DFT results

[SevenNet-l3i5 (machine-learned potential)] Zr3NbN4 (space group Cmmm), neutral N vacancy (next to 1 Nb and 5 Zr), 32-atom cell, from the pure elements: defect formation enthalpy ΔHf = 3.0 eV
[PBE] CaMgWMoO8 (space group I-4): volume per atom = 12 Å³ per atom
[r2SCAN+D3(BJ)-ATM] aluminum orthoniobate (space group Pbcn): calculated widest gap in the density of states around EF = 3.204 eV, calculated electronic gap between occupied and empty levels = 3.204 eV
[PBE+D4] EuGe2-type calcium disilicide: average DOS within approximately ±0.2 eV of the Fermi level = 0.189 states/eV per atom, ⟨vF⟩ = 6.709 10⁵ m/s
[revPBE] platinum disulphide (space group Pnnm): volume per atom = 19 Å³ per atom; vs experiment: PtS2 (P-3m1): volume 18.26 Å³/atom (diffraction)
[PBEsol] ordered GeS0.5Se1.5, 2D sheet: average DOS within approximately ±0.4 eV of the Fermi level = 0.264 states/eV per atom
[LDA] diarsenic tritelluride, neutral point defect V_Te (site 2 of 2) in a sheet, 30-atom host supercell: ionisation energy = 5.0 eV
[PBEsol+D3(BJ)] beta-trisilicon tetranitride, point defect C_N (site 2 of 2), 1-in-24 replacement: net spin magnetic moment per cell = 0.999 μB, maximum atom-resolved spin moment = 0.350 μB
[LDA] C54-titanium disilicide(001), film 8.4 angstroms in thickness: mean nearest-neighbour (NN) spacing = 2.486 Å, film thickness t from the outermost nuclear positions = 6.351 Å, separation of the closest pair of atoms = 2.463 Å
[PBE] Ta3S2 (space group Aem2), point defect Nb_Ta (site 4 of 4), 1-in-24 replacement: energy of substitution = -0.1 eV
[PBEsol] V2STe2 (space group P-6m2), (11-20) surface, 3.8 Å film: mean nearest-neighbour (NN) spacing = 2.475 Å, film thickness t from the outermost nuclear positions = 2.678 Å, separation of the closest pair of atoms = 2.185 Å
[PBEsol] Ge3SSeTe (space group P3m1): formation enthalpy = -0.2 eV per atom
[PBE] TiNbRu2 (space group Fm-3m), point defect Ag_Ru, 1-in-16 replacement: lattice constant a = 6.275 Å, ⟨d⟩ from the doped site to its 8 NNs = 2.766 Å, volumetric strain based on volume per atom = 0.915 %
[r2SCAN] Sr6Si4Sb7Se (space group P-1), middle pair: defect pairing energy (negative when pairing is favourable) = -0.001 eV
[PBEsol] cesium chlorostannate (space group I4/mmm): calculated VBM–CBM gap = 2.6 eV; vs experiment: Cs2SnCl6 (cubic vacancy-ordered perovskite, Fm-3m): optical gap 4.4 eV (powder, optical absorption)
[PBE] ordered CdS0.5Se0.5 (space group R-3m) (remark: doubtful): average DOS within approximately ±0.4 eV of the Fermi level = 0.130 states/eV per atom
[LDA] Sb2S2Te (space group Cm): volume per atom = 26 Å³ per atom
[AM05] alpha-NaH2N (space group Fddd), neutral N interstitial, 32-atom cell, from the pure elements (remark: doubtful: it includes the strain energy of another functional's geometry): defect formation enthalpy ΔHf = 1.7 eV
[PBE] aluminum(III) oxide, (100) surface slab, ~12 Å thick: ionisation energy = 6.9 eV
[SCAN] ordered In0.25Al0.375Ga0.375As (space group C2) (remark: doubtful: it includes the strain energy of another functional's geometry): formation enthalpy = -0.4 eV per atom
[r2SCAN] HfO2 (space group Pca21), (100) surface, 10.5 Å film (remark: doubtful: it includes the strain energy of another functional's geometry): surface energy σ = 1.6 J m⁻²
[PBE+D3(BJ)] Sn3ZnO4 (space group Amm2): softest optical mode frequency at q = 0 (negative if unstable) = 64.64 cm-1, orientationally averaged electronic relative permittivity εr,∞ = 6.874, static refractive index n(0) averaged over directions = 2.622
[LDA (VWN)] ordered Ga0.75Al0.25As0.25Sb0.75 (space group P3m1): average DOS within approximately ±0.4 eV of the Fermi level = 0.062 states/eV per atom
[SCAN] ZrTaN2 (space group P-6m2), neutral point defect C_i, 36-atom host supercell: average DOS within approximately ±0.4 eV of the Fermi level = 0.330 states/eV per atom